Simulation summary

wolframite-type ScNbO4 [P2/c]
functional: HSE06 hybrid DFT
calculated electronic band gap: 5.16 eV
lab value: band gap = 4.8 eV (monoclinic wolframite-type, powder, UV-vis diffuse reflectance)

defect chalcopyrite CdAl2Se4 [I-4]
functional: r2SCAN meta-GGA
mean high-frequency relative permittivity: 5.529
zero-frequency electronic refractive index (directional average): 2.351
extraordinary minus ordinary refractive index: -0.022

Y2TaNbO8 [C2], neutral V_{Y} (site 2 of 2), supercell of 24 atoms
functional: GGA-PBEsol
total magnetization of the cell: 3 μ_B
largest local spin magnetic moment μ_spin: 0.524 μ_B

(10-10)-oriented CdMnTe2 surface [P-3m1], 11.0-Å-thick slab
functional: GGA-PBE
remark: not the ground state
mean density of states in a window of roughly ±0.2 eV centred on EF: 0.328 states/eV per atom
spin polarization around the Fermi energy: 2.29 %
largest local spin magnetic moment μ_spin: 4.212 μ_B